Calculated properties

Q: What does r2SCAN give for orthorhombic AuGe₂ [Pnnm]?
A: The majority-minus-minority spin polarisation of the current is 0.00 %, the smallest principal plasma frequency is 3.82 eV, the largest principal value of the plasma frequency tensor is 6.72 eV, the resistivity–mean free path product is 15.6 10⁻¹⁶ Ω m², the resistivity × electron MFP, best axis is 11.1 10⁻¹⁶ Ω m² and the (ρλ)_max (worst axis) is 34.7 10⁻¹⁶ Ω m².

Q: What does r2SCAN give for C15 CaPt₂?
A: The E_form is -1.03 eV per atom.

Task: estimate the r2SCAN result for Heusler Co₂TiGe.
Answer: maximum on-site magnetic moment 1.20 Bohr magnetons, magnetisation μ0M 0.48 T, absolute value of the spin polarization at EF 100 % and energy by which FM order is favored over the best competing order 140 meV per magnetic atom
Measurements on it find a saturation moment per atom of 0.485 μB (L2_1 Heusler, 5 K, SQUID magnetometry).

Task: estimate the r2SCAN result for the (20-21) surface of DyNi6Si4 [P-6m2] (no spin).
Answer: surface energy 1.72 J m⁻²